Simulation summary

Within GGA-PBE, tetragonal magnesium hydride(001) (6.0 Å thin film) is found to have a CBM depth below vacuum of 2.07 eV.

A neutral vacancy on the Ta sublattice in TaNbO5 (C2/m) (28-atom host supercell) was studied in GGA-PBE, where its mean outward relaxation of the nearest neighbours around the defect equals 0.194 Å and its displacement d_max of the most displaced host atom equals 0.765 Å.

Mg2PCl(11-20) (P3m1) (7.9 Å thin film) was studied in HSE06@PBE, where its calculated minimum direct energy gap equals 2.292 eV.

Within GGA-PBE, the (100) surface of α-ThSi2-type LaSi2 (I41/amd) (8.7 Å film) is found to have a vacuum work function of 3.44 eV.

Within GGA-PBEsol, TiTaAl2 (Cmmm) is found to have a density of states N(E) averaged over approximately EF ± 0.4 eV of 0.625 states/eV per atom.

Within GGA-PBE, Hf2SiGe3N8 (Cm) (remark: doubtful) is found to have a harmonic mean of the directional hole effective masses of 0.839 m_0.

VNbCN (P3m1) was studied in PET-OMat-S (machine-learned potential), where its average volume per atom equals 10.2 Å^3/atom.

Measurements on ZnS (F-43m) find a volume of 19.84 Å³/atom (diffraction). Within PET-OMAD-S+D3(BJ) (machine-learned potential), zinc-blende ZnS (F-43m) is found to have an average volume per atom of 18.7 Å^3/atom.

When ZrS2 (P-3m1) is measured, the formation enthalpy is -135.3 kcal/mol (298 K). ZrS2 (P21/c) was studied in GGA-PBE (remark: doubtful: it includes the strain energy of another functional's geometry), where its formation enthalpy equals -1.51 eV/atom.

Within r2SCAN+D3(BJ), Br substituting for S (site 3 of 3) in Hf2SnS6 (P-3m1) (1 out of 24) is found to have an a of 3.630 Å, a lattice parameter c of 17.77 Å, an average distance from the dopant site to its 3 nearest neighbors of 2.771 Å and a change in cell volume per atom of 0.392 %.

In experiments on In2Te3 (sphalerite, high-temperature, F-43m), the band gap is 1.0 eV (298 K, approximate). In2Te3 (R-3m) was studied in PBE+D3, where its calculated E_gap equals 0.00 eV.

Within r²SCAN, PbSO3 (P21/m) is found to have a shortest interatomic distance d_min of 1.530 Å.

As measured, GeSe (orthorhombic (GeS-type, Pnma)) has an ionisation energy of 5.47 eV (photoemission). A free-standing 2D crystal of orthorhombic germanium selenide (4 ML) was studied in rev-vdW-DF2, where its ionisation energy equals 4.72 eV.

Within HSE06+D3(BJ), AgBiAsI(11-20) (R3m) (8.3 Å thin film) (remark: doubtful: the cells may differ in a second way, such as a distortion that only some of them made, so their differences needn't come from the stated change) is found to have a CBM depth below vacuum of 4.37 eV.

Within GGA-PBE, the (11-20) surface of CuCrS2 (copper chromium disulfide) (R3m) (6.9 Å thin film) is found to have a largest local magnetic moment (spin contribution) of 2.811 μ_B.

Sb substituting for Se in a sheet of Al2TeSe (1 in 9) was studied in GGA-PBEsol (remark: doubtful), where its CBM depth below vacuum equals 4.98 eV.

Within SCAN, P substituting for Si (site 4 of 4) in SnGe7Si4 (Cm) (12.5% P) is found to have a calculated E_LUMO − E_HOMO of 0.000 eV.

ZrTi2N3 (P-3m1) was studied in DFT-LDA, where its density of states N(E) averaged over approximately EF ± 0.2 eV equals 0.371 states/eV per atom.

In substituting for Sn in a sheet of SnO (tin monoxide) (5.56% In substitution) was studied in GGA-PBEsol, where its thickness between the outermost atoms equals 2.376 Å, its average distance from the dopant site to its 4 nearest neighbors equals 2.216 Å and its ΔA_atom/A_atom equals 0.494 %.

Experimentally, AlN (P63mc) has a shear modulus of 127 GPa (typical polycrystalline ceramic, density 3.23 g/cm3) and a Poisson's ratio of 0.25 (ceramic, 298 K). Experimentally, AlN (hexagonal, P63mc) has a Young's modulus of 350 GPa (ceramic). Within GGA-PBE, cubic aluminum nitride (F-43m) is found to have a GH of 118.3 GPa, a Young's modulus (Voigt–Reuss–Hill average) of 294.4 GPa, an elastic stiffness c11 of 277.9 GPa, an elastic stiffness c12 of 149.0 GPa, an elastic stiffness c44 of 177.4 GPa and a VRH Poisson's ratio of 0.244.

Ga substituting for Si (site 4 of 5) in GeSi5N8 (Pm) (1 in 10) was studied in DFT-LDA (remark: doubtful: the moment doesn't fit the electron count, so bands are partly filled on this k-mesh), where its net spin magnetisation per cell equals 0.654 μ_B and its largest local magnetic moment (spin contribution) equals 0.195 μ_B.

Within WC, ordered Cd0.5Zn0.5Te(11-20) (P3m1) (4.5 Å thin film) is found to have a CBM depth below vacuum of 3.04 eV.

Sb substituting for Ti (site 1 of 2) in HfZrTi2O8 (Imm2) (1 out of 6) was studied in GGA-PBEsol (remark: doubtful), where its net spin magnetisation per cell equals 0.325 μ_B and its largest local magnetic moment (spin contribution) equals 0.094 μ_B.

Ga substituting for Mo in TaMoO4 (P-6m2) (1 in 4) was studied in PET-OMAD-S (machine-learned potential) (remark: doubtful: it includes the strain energy of another functional's geometry), where its substitution energy E_sub equals 3.89 eV.

When undoped LiTaO3 (R3c) is measured, the band gap is 4.8 eV (powder, UV-vis diffuse reflectance). Within r²SCAN, N substituting for O in LiNbO3-type lithium tantalate (16.7% N substitution) is found to have a calculated largest eigenvalue gap in the neighborhood of the Fermi level of 1.507 eV and a calculated E_LUMO − E_HOMO of 0.298 eV.

YInN2(110) (P4/mmm) (7.2 Å thin film) was studied in DFT-LDA (remark: doubtful), where its density of states N(E) averaged over approximately EF ± 0.2 eV equals 0.087 states/eV per atom.

Within HSE06@PBE, the (010) surface of ZnSnAsP (Cc) (4.1 Å film) is found to have a calculated minimum direct energy gap of 1.971 eV.

Experiment gives NiSi (Pnma) a work function of 4.82 eV. Within AM05, B31 nickel monosilicide(001) (11.0 Å thin film) is found to have a vacuum work function of 4.25 eV.

Within PBEsol+D3, a free-standing 2D crystal of GeS2 (germanium disulfide) (P42/nmc) (3 ML) is found to have a conduction-band effective mass of 0.23 m_0.

SrF2 (strontium fluoride) (Pnma) was studied in PBE0@PBE, where its calculated E_gap equals 10.31 eV.

When bulk Lu2O3 (cubic, Ia-3) is measured, the band gap is 5.8 eV. Within GGA-PBEsol, A-type lutetium oxide(0001) (P-3m1) (17.2 Å thin film) is found to have a calculated E_gap of 3.62 eV.

NaLiN2O6 (R-3) was studied in GGA-PBEsol, where its bulk modulus equals 36 GPa.